[RPBE] ZrPbGeSiO8 in #82 (remark: doubtful: it includes the strain energy of another functional's geometry): formation energy = -1.81 eV/atom
[MACE-MPA-0 (machine-learned potential)] ordered In0.25Ga0.75Sb in #215: cell volume per atom = 31.4 Å³ per atom
[DFT (PBE)] K3TaNb2O9 in #99, neutral missing niobium atom (v_Nb) (site 1 of 2), vs. pure elements, 30 atoms/cell: formation energy = 16.81 eV
[DFT-LDA] lead(II) oxide, ultrathin sheet: ionisation energy = 4.81 eV
[PBE0@PBE] bismuth disulfide in #12, (001) surface plane, 4.4 Å thick: EA = 3.43 eV
[DFT (PBEsol)] ReSTe in #216: cell volume per atom = 21.0 Å³ per atom [experiment: volume 21.11 Å³/atom (296 K, diffraction)]
[PET-OMat-S (machine-learned potential)] ordered Ge0.25Si0.75 in #160, (11-20) surface plane, 3.9 Å thick hydrogen-passivated film: excess energy per unit surface area vs. the bulk and free H2 molecules = 0.109 J/m²
[MACE-MPA-0 (machine-learned potential)] Ru2CoNi in #47: lowest optical phonon frequency at Γ (imaginary shown as negative) = 105.9 cm^-1
[HSE06@PBE] SnSiO4 in Cmmm, (010) surface, 6.4 Å film: EA = 5.34 eV
[r2SCAN meta-GGA] TiNbAl6 in #12, gallium substituting for aluminum (Ga_Al) (next to 8 Al, 1 Nb and 3 Ti), 1/18 substitution: substitution energy = 0.08 eV
[MACE-MPA-0 (machine-learned potential)] Mg2ZnO3 in Cc, neutral Zn vacancy, 36-atom cell, from the pure elements: formation energy = 4.50 eV
[DFT (PBEsol)] SnSi5C6 in #156, nitrogen substituting for carbon (N_C) (site 2 of 6), 1/24 substitution: cell parameter a = 3.157 Å, cell parameter along the c axis = 15.51 Å, average distance from the dopant site to its 4 nearest neighbors = 1.946 Å, lattice volume change on a per-atom basis = -0.451 %